Calculated properties

| crystal | symmetry | case | functional | cell volume per atom [Å³ per atom] | experiment |
|---|---|---|---|---|---|
| CdCl2 | R-3m, No. 166 | - | rVV10 | 25 | volume 24.94 Å³/atom (diffraction) |
| ordered Mg0.2Cd0.8O | Cm, No. 8 | -1% uniaxial deformation along [010] | DFT-PBEsol | 15 | - |
| Pt3Sb | I4/mmm, No. 139 | - | PET-OMAD-S (machine-learned potential) | 16 | - |
| BeSe | P4_2/mnm, No. 136 | - | revPBE+D3(BJ) | 17 | - |
| LaSc2BiO6 | R32, No. 155 | - | DFT-PBEsol | 13 | - |
| tetragonal PbTiO3 | - | +3% (001) biaxial strain | DFT-PBEsol | 13 | unstrained PbTiO3 (P4mm): volume 12.66 Å³/atom (90 K, diffraction) |
| AlNbO4 | P-4m2, No. 115 | - | AM05 | 10 | - |
| ordered Zr0.5Ti0.5Pb | Pmma, No. 51 | +3% uniaxial deformation along [100] | DFT (LDA) | 21 | - |
| Ge2SnTiO6 | P4/mmm | - | DFT-PBE | 12 | - |
| Al4PAs3 | R3m | - | DFT (r2SCAN) | 22 | - |
| EuAg3Au2 | Cmmm, No. 65 | - | DFT-PBEsol | 20 | - |
| Zn | P6/mmm, No. 191 | - | DFT-PBEsol | 15 | Zn (P63/mmc): volume 15.21 Å³/atom (diffraction) |
| YInGa4N6 | Cm, No. 8 | +1.2% (010) biaxial strain | PET-MAD-S 1.6+D3(BJ) (machine-learned potential) | 13 | - |
| Cu2InAlSe4 | P-3m1 | - | LDA+U | 24 | - |
| Ba2AlTaSe6 | P4/mmm, No. 123 | - | PET-OMat-S (machine-learned potential) | 27 | - |
| ordered Cs0.5K0.5F | P4/mmm, No. 123 | - | DFT-PBEsol | 23 | - |